Simulation summary

With hybrid DFT (HSE06), we obtain for BiMgRb (space group No. 129) a V/N of 36.1 Å³ per atom.
Calculations on AgAuBa2O4 (space group No. 12) with SevenNet-l3i5 (machine-learned potential) yield a V/N of 18.9 Å³ per atom.
Calculations on magnesium metagermanate ilmenite with optPBE-vdW yield a V/N of 10.1 Å³ per atom. Measurements on it find a volume of 9.67 Å³/atom (diffraction).
With DFT (r2SCAN), we obtain for B20 nickel monosilicide (space group No. 198) a V/N of 11.1 Å³ per atom. In the lab, NiSi (Pnma) shows a volume of 12.09 Å³/atom (diffraction).
With revTPSS, we obtain for CuKS (space group No. 187) a V/N of 21.7 Å³ per atom.
With r²SCAN+D3(BJ), we obtain for CdHg4SeTe4 (space group R3m) (+4.5% biaxial strain in the (11-20) plane) a V/N of 35.2 Å³ per atom.
Calculations on AsBr6CsLi2 (space group No. 148) with DFT (r2SCAN) yield a V/N of 34.5 Å³ per atom.
With Stillinger-Weber (force field), we obtain for Hg3S5SeZn3 (space group No. 156) a V/N of 22.9 Å³ per atom.
With MACE-MPA-0 (machine-learned potential), we obtain for AgCaPSr (space group No. 216) a V/N of 25.7 Å³ per atom.
Calculations on Be4InIr (space group No. 216) with DFT-LDA yield a V/N of 10.3 Å³ per atom.
Calculations on K2MgGeTe4 (space group I-42m) with TM yield a V/N of 31.9 Å³ per atom.
With hybrid DFT (HSE06), we obtain for CaMg3AsSe2Cl (space group Immm) a V/N of 22.3 Å³ per atom.
Calculations on ordered Sr0.75Ca0.25O (space group No. 221) (uniaxially strained by -0.5% along [001]) with mBEEF yield a V/N of 16.7 Å³ per atom.
With SevenNet-0 (machine-learned potential), we obtain for Pb3S4Sr (space group No. 166) a V/N of 27.4 Å³ per atom.
With HSE12s, we obtain for Ag2BaGeSi (space group No. 42) a V/N of 22.6 Å³ per atom.
Calculations on KTe (space group Pbam) (-2.4% biaxial strain in the (001) plane) with DFT-LDA yield a V/N of 31.0 Å³ per atom. When unstrained KTe (P63/mmc) is measured, the volume is 42.70 Å³/atom (diffraction).
With optB86b-vdW, we obtain for MgTe6Zn5 (space group No. 156) a V/N of 29.6 Å³ per atom.
Calculations on In6PSb5 (space group No. 25) with DFT (r2SCAN) yield a V/N of 33.5 Å³ per atom.
With hybrid DFT (HSE06), we obtain for ordered Cs0.5K0.5LiO (space group No. 8) a V/N of 18.2 Å³ per atom.
Calculations on kesterite CZTSe (space group No. 82) (external pressure of 1.5 GPa) with r²SCAN+rVV10 yield a V/N of 22.3 Å³ per atom. When Cu2ZnSnSe4 (I-42m) at ambient pressure is measured, the volume is 22.93 Å³/atom (diffraction).
Calculations on GeHfO8Sn2 (space group No. 10) with N12 yield a V/N of 11.3 Å³ per atom.
Calculations on CsPSn (space group No. 160) with DFT (PBEsol) yield a V/N of 32.2 Å³ per atom.
With DFT (PBEsol), we obtain for AgAlPtW (space group No. 216) a V/N of 15.2 Å³ per atom.
Calculations on ordered Mg0.25Zn0.75Te (space group No. 160) with PET-MAD-S 1.6 (machine-learned potential) yield a V/N of 29.7 Å³ per atom.
Calculations on ZrVRu2 (space group P4/mmm) with HSE12s yield a V/N of 15.6 Å³ per atom.
Calculations on O4Zn2Zr (space group No. 74) with DFT (PBEsol) yield a V/N of 11.7 Å³ per atom.
Calculations on FeCo4Mn (space group P6/mmm) (-1.2% uniaxial strain along [0001]) with MEAM (force field) yield a V/N of 11.3 Å³ per atom.
Calculations on skutterudite cobalt triantimonide with r²SCAN+rVV10 yield a V/N of 22.9 Å³ per atom. Experimentally, it has a volume of 23.69 Å³/atom (diffraction).
With DFT-LDA, we obtain for AsHgI3Zn2 (space group No. 6) a V/N of 32.2 Å³ per atom.
With DFT (r2SCAN), we obtain for Ca3EuSn8 (space group No. 164) a V/N of 30.7 Å³ per atom.
Calculations on Al5Ni4Ta (space group No. 123) with DFT (PBEsol) yield a V/N of 12.6 Å³ per atom.
With rev-vdW-DF2, we obtain for GeS2 (space group P42/nmc) a V/N of 22.2 Å³ per atom. Experiment gives GeS2 (I-42d) a volume of 22.88 Å³/atom (diffraction).